Simulation summary

According to r2SCAN meta-GGA, Sc2Cu2In (space group P4/mbm) has a V/N of 17.9 Å³/atom. At the r2SCAN meta-GGA level, ordered Cs1.5Na0.5HfO3 (space group Ima2) shows a V/N of 20.8 Å³/atom. As measured, SnS (Pnma) has a volume of 24.19 Å³/atom (diffraction). According to r²SCANh, herzenbergite (SnS) (spin polarisation off) has a V/N of 25.7 Å³/atom. According to r²SCAN+rVV10, AgP2 (space group P21/c) has a V/N of 19.0 Å³/atom. According to r2SCAN meta-GGA, Ba6IrSb (space group R3) has a V/N of 57.5 Å³/atom. At the r2SCAN meta-GGA level, LiLa2Lu5Pd4 (space group P4/mmm) shows a V/N of 23.9 Å³/atom. According to r²SCAN+rVV10, In3MoS2 (space group P-6m2) has a V/N of 22.1 Å³/atom. When Ba(BrO3)2 (C2/c) is measured, the volume is 17.99 Å³/atom (diffraction). At the r2SCAN meta-GGA level, Ba(BrO3)2 (space group C2/c) shows a V/N of 18.2 Å³/atom. Measurements on In6WO12 (R-3) find a volume of 12.19 Å³/atom (diffraction). At the HSE06 hybrid DFT level, In6WO12 (space group R-3) shows a V/N of 12.3 Å³/atom. According to r²SCAN+rVV10, Cu3CrS3 (space group R-3) has a V/N of 15.2 Å³/atom. According to r²SCAN+rVV10, TlBi2Te3 (space group P-3m1) has a V/N of 34.0 Å³/atom. According to r²SCAN+rVV10, ordered CdAs0.5P0.5 (space group P21/c) has a V/N of 22.4 Å³/atom. At the HSE06 hybrid DFT level, CuGe3SbSe5 (space group P3m1) shows a V/N of 22.9 Å³/atom. According to r2SCAN meta-GGA, CePd6O8 (space group Cmmm) has a V/N of 12.8 Å³/atom. At the r2SCAN meta-GGA level, Sc6C2O2N (space group C2/m) shows a V/N of 13.0 Å³/atom. Experiment gives HgCN2 (P21/c) a volume of 15.25 Å³/atom (diffraction). According to r²SCAN+D4, HgCN2 (space group P21/c) has a V/N of 15.3 Å³/atom. At the optB86b-vdW level, LiAgBi2O4 (space group Iba2) shows a V/N of 14.9 Å³/atom. Measurements on TiO2 (Pbca) find a volume of 10.72 Å³/atom (diffraction). At the HSE06+D3 level, TiO2-OI (space group Pbca) shows a V/N of 9.3 Å³/atom. As measured, BaSn2 (P-3m1) has a volume of 34.65 Å³/atom (293 K, diffraction). According to r2SCAN meta-GGA, BaSn2 (space group P-3m1) has a V/N of 35.9 Å³/atom. At the r²SCAN+rVV10 level, K3NaMg2Si2O8 (space group Pca21) shows a V/N of 13.7 Å³/atom. At the r2SCAN meta-GGA level, HfCo7 (space group P4/mmm) shows a V/N of 11.8 Å³/atom. At the r2SCAN meta-GGA level, CaMgSi4 (space group Immm) shows a V/N of 19.4 Å³/atom. At the r²SCAN+rVV10 level, Na2B14P2O5N14H2 (space group P-1) shows a V/N of 10.4 Å³/atom. According to r2SCAN meta-GGA, CuBeSi3 (space group P3m1) has a V/N of 15.8 Å³/atom. According to revTPSS, Y2InSi2 (space group P4/mbm) has a V/N of 21.2 Å³/atom. At the HSE06 hybrid DFT level, chalcopyrite CuBSe2 shows a V/N of 17.0 Å³/atom. Experimentally, MoO3 (Pnma) has a volume of 12.69 Å³/atom (diffraction). At the r²SCAN+U level, MoO3 (space group Ama2) shows a V/N of 15.9 Å³/atom. When SiC (24-layer polytype, R3m) is measured, the volume is 10.37 Å³/atom (diffraction). At the r2SCAN meta-GGA level, SiC (space group P63) shows a V/N of 10.4 Å³/atom. According to r2SCAN meta-GGA, CsPt9AgGeSb2 (space group Amm2) has a V/N of 20.3 Å³/atom. At the r²SCAN+rVV10 level, HgZnSiSe4 (space group I-4) shows a V/N of 24.4 Å³/atom. At the r2SCAN meta-GGA level, Zn2AuInSn2Te8 (space group P-4) shows a V/N of 33.8 Å³/atom. At the r²SCAN+rVV10 level, Li4CuHgGe2 (space group P-4m2) shows a V/N of 14.4 Å³/atom.